Calculated properties

r2SCAN meta-GGA predicts that AlNi7Ge2 (space group No. 139) (biaxially strained by -0.75% in the (001) plane) has a volume of 12.2 Å³/atom.
MACE-MPA-0 (machine-learned potential) gives ZrSnPb2O6 (space group No. 123) a volume of 14.4 Å³/atom.
HSE06 hybrid DFT predicts that HfRb4Se4 (space group No. 121) (biaxially strained by +1.5% in the (001) plane) has a volume of 52.1 Å³/atom.
r2SCAN meta-GGA predicts that PdPtSi2 (space group No. 11) (biaxially strained by +2.4% in the (010) plane) has a volume of 15.2 Å³/atom.
MS-PBEl gives Ta3B4 (space group No. 71) a volume of 10.3 Å³/atom. As measured, it has a volume of 10.30 Å³/atom (diffraction).
HSE06+D3 gives CBrAs (space group No. 160) (biaxially strained by -1.5% in the (0001) plane) a volume of 32.8 Å³/atom.
MACE-MPA-0 (machine-learned potential) gives EuCo4P3 (space group P4/mmm) a volume of 14.3 Å³/atom.
PET-OMat-S (machine-learned potential) predicts that ZnSnBeSe3 (space group No. 156) (remark: doubtful: it relaxed to a cell whose proportions differ from the given one's by over 8%) has a volume of 28.6 Å³/atom.
r2SCAN meta-GGA gives Al3Cu4Ti (space group No. 123) a volume of 13.2 Å³/atom.
DFT (PBEsol) gives CoFe5Mn2 (space group No. 156) a volume of 9.9 Å³/atom.
Stillinger-Weber (force field) gives Hg2Cd2SeTe3 (space group No. 42) a volume of 32.3 Å³/atom.
DFT (PBEsol) predicts that PtCoMnHf (space group No. 47) has a volume of 14.3 Å³/atom.
DFT (PBEsol) gives Al4NAs3 (space group No. 38) (under an applied pressure of 8 GPa) a volume of 17.6 Å³/atom.
r2SCAN meta-GGA predicts that Pd4PtFeMn4 (space group No. 99) (remark: not the ground state) has a volume of 14.8 Å³/atom.
DFT (PBEsol) predicts that HfTaV2O6 (space group R3) (remark: not the ground state; doubtful: it relaxed to a cell whose proportions differ from the given one's by over 8%) has a volume of 10.9 Å³/atom.
DFT (PBEsol) gives Ti2Zr3Si3 (space group No. 63) (biaxially strained by +1% in the (100) plane) a volume of 17.6 Å³/atom.